CaAgAuGeS2Se2 (C2, no. 5) by DFT (PBEsol) => volume 23.6 Å³/atom
Ti2GaN (P63/mmc, no. 194) by DFT (PBEsol) => volume 12.7 Å³/atom
Ni2AuZn (P4/mmm) by HISS (remark: doubtful: the cell isn't fully relaxed) => volume 14.0 Å³/atom
Mg2PbSiP4 (I-4, no. 82) by PET-OMat-S+D3(BJ) (machine-learned potential) => volume 23.1 Å³/atom
Sb2ScAlO6 (R3m) by OFR2 => volume 12.9 Å³/atom
Fr2ScAgCl6 (Fm-3m, no. 225) by MS1 => volume 30.2 Å³/atom
Mn2Fe10Pt2CoNi (Imm2, no. 44) by PET-OMat-S (machine-learned potential) => volume 12.4 Å³/atom
IrRh2Co5 (I4/mmm, no. 139) by DFT (PBEsol) => volume 11.7 Å³/atom
TiTa2Ge6 (C222, no. 21) by DFT (PBEsol) => volume 15.7 Å³/atom
HfTiVSi2Ge (Pmmn, no. 59) by HSE06 hybrid DFT => volume 15.3 Å³/atom
GeSc2Te4 (I-4m2, no. 119) by DFT (PBEsol) => volume 27.8 Å³/atom
Ti2Ni2GaBi (I-42d) by r2SCAN meta-GGA => volume 16.7 Å³/atom
VNi4Ga (P-1) by BEEF-vdW => volume 11.8 Å³/atom
Ti5PdSb2 (I4/mcm, no. 140) by SevenNet-l3i5 (machine-learned potential) => volume 18.2 Å³/atom
NaIO3 (sodium iodate) (Pnma, no. 62) by MACE-MPA-0 (machine-learned potential) => volume 15.7 Å³/atom; vs experimental value: volume = 14.94 Å³/atom (diffraction)
U2SbN2 (P-3m1, no. 164) by r2SCAN meta-GGA => volume 19.2 Å³/atom; vs experimental value: U2SbN2 (I4/mmm): volume = 18.70 Å³/atom (diffraction)
CrRu2 (C2/m, no. 12) by MACE-MPA-0 (machine-learned potential) => volume 13.3 Å³/atom
Ca3Cu7MgZn (R-3m) by PET-OMAD-S (machine-learned potential) => volume 16.5 Å³/atom
Cu3Si (P63/mmc) by r2SCAN meta-GGA => volume 11.7 Å³/atom
SmFeO3 (samarium ferrite) (Pnma, no. 62) by r2SCAN meta-GGA => volume 11.7 Å³/atom; vs experimental value: volume = 11.63 Å³/atom (diffraction)
Hf2ZrCo3 (P4/mmm, no. 123) by PET-OMat-S (machine-learned potential) => volume 15.9 Å³/atom
Sc4IrAu2In (C2/m, no. 12) by r2SCAN meta-GGA => volume 19.4 Å³/atom
NiAgCuAl4 (Pm, no. 6) by HSE06 hybrid DFT => volume 14.5 Å³/atom
Nb8Ir (I4/mmm) by DFT (PBEsol) => volume 17.0 Å³/atom
Sn3ZnO4 (Pm, no. 6) by r2SCAN+rVV10 => volume 18.0 Å³/atom
InGaAl4Sb6 (Cm, no. 8) by DFT (PBEsol) => volume 30.0 Å³/atom
HfZrN2 (Pmmn) by r2SCAN meta-GGA => volume 11.8 Å³/atom
BaPb2Nb2O8 (R3m, no. 160) by HSE06 hybrid DFT => volume 17.3 Å³/atom
ZrTiB (Cm) by SevenNet-l3i5 (machine-learned potential) => volume 15.0 Å³/atom
Cs4AuBr3 (Cmmm) by MACE-MPA-0 (machine-learned potential) => volume 49.0 Å³/atom
SrAgVTe3 (P21/m) by DFT (PBEsol) => volume 26.0 Å³/atom
AsTe2 (P-3m1) by r2SCAN meta-GGA => volume 28.0 Å³/atom